Computed values

Ba<sub>2</sub>MnMoO<sub>6</sub> (space group Fm-3m, #225), at p = 4 GPa by DFT-LDA => density of electronic states g(E) within roughly 0.2 eV on either side of the Fermi level 0.343 states/eV per atom, degree of spin polarisation around E<sub>F</sub> 18.99 %, maximum atom-resolved spin moment 3.561 μ_B [experiment: Ba2MnMoO6 (Fm-3m) at ambient pressure: ordered moment = 3.87 μB (for Mn, 1.5 K, neutron powder diffraction)]
MoTe<sub>2</sub> (molybdenum ditelluride), 2D slab by r2SCAN meta-GGA (remark: doubtful) => density of electronic states g(E) within roughly 0.2 eV on either side of the Fermi level 0.153 states/eV per atom
La<sub>6</sub>ZnSnC<sub>2</sub> (space group P4/mmm, #123) by DFT (PBEsol) => density of electronic states g(E) within roughly 0.2 eV on either side of the Fermi level 0.933 states/eV per atom
InAlB<sub>2</sub>As<sub>4</sub> (space group R3m, #160) by LAK => density of electronic states g(E) within roughly 0.2 eV on either side of the Fermi level 0.026 states/eV per atom
Hf<sub>2</sub>TaSe<sub>6</sub>, 2D slab, in-plane ε<sub>xx</sub> = ε<sub>yy</sub> = +3.2% by DFT (PBE) => density of electronic states g(E) within roughly 0.2 eV on either side of the Fermi level 0.398 states/eV per atom, strain energy 19.13 meV per atom, average in-plane stress σ<sub>2D</sub> (+ tensile, − compressive) 2.401 N/m
Hf<sub>3</sub>Zn (space group Pmm2, #25), in the Ta<sub>3</sub>Zn lattice by vdW-DF-cx => density of electronic states g(E) within roughly 0.2 eV on either side of the Fermi level 0.751 states/eV per atom
GeSi3C3Sn (space group Pm) by DFT-LDA => density of electronic states g(E) within roughly 0.2 eV on either side of the Fermi level 0.100 states/eV per atom
ZrNbN2 (space group P-6m2), +4.5% uniaxial strain along [11-20], other dimensions held by DFT (PBE) => density of electronic states g(E) within roughly 0.2 eV on either side of the Fermi level 0.455 states/eV per atom, average electron speed at the Fermi level 4.032 10⁵ m/s, strain energy 33.16 meV per atom, tension-positive uniaxial stress 19.63 GPa
WTa3 (space group P4/mmm) by LAK => density of electronic states g(E) within roughly 0.2 eV on either side of the Fermi level 1.015 states/eV per atom
WVSe<sub>4</sub> (space group Cmmm, #65) by DFT-LDA => density of electronic states g(E) within roughly 0.2 eV on either side of the Fermi level 0.896 states/eV per atom, degree of spin polarisation around E<sub>F</sub> 15.04 %, maximum atom-resolved spin moment 0.527 μ_B
IrPd2NiGe2 (space group P-4m2), -0.8% uniaxial strain along [001] by DFT (PBE) => density of electronic states g(E) within roughly 0.2 eV on either side of the Fermi level 0.386 states/eV per atom, strain energy 0.616 meV per atom, tension-positive uniaxial stress -1.522 GPa
HgInS<sub>2</sub> (space group P6<sub>3</sub>/mmc, #194) by PW91 => density of electronic states g(E) within roughly 0.2 eV on either side of the Fermi level 0.261 states/eV per atom
WMoN<sub>2</sub> (space group Pmm2, #25) by DFT (PBEsol) => density of electronic states g(E) within roughly 0.2 eV on either side of the Fermi level 0.508 states/eV per atom, average electron speed at the Fermi level 5.595 10⁵ m/s
Mn<sub>6</sub>MgInC<sub>2</sub> (space group Fm-3m, #225), AFM stacking of FM (111) layers by DFT-LDA => density of electronic states g(E) within roughly 0.2 eV on either side of the Fermi level 0.987 states/eV per atom, degree of spin polarisation around E<sub>F</sub> 2.89 %, maximum atom-resolved spin moment 2.074 μ_B
HfNb<sub>3</sub>Si<sub>3</sub>Ge (space group Pm, #6), uniaxial [010] strain of +0.5% by DFT (PBEsol) => density of electronic states g(E) within roughly 0.2 eV on either side of the Fermi level 0.554 states/eV per atom, strain energy 0.226 meV per atom, tension-positive uniaxial stress 0.830 GPa
YRu3Si2 (space group P6/mmm) by DFT (PBE) (remark: doubtful) => density of electronic states g(E) within roughly 0.2 eV on either side of the Fermi level 0.805 states/eV per atom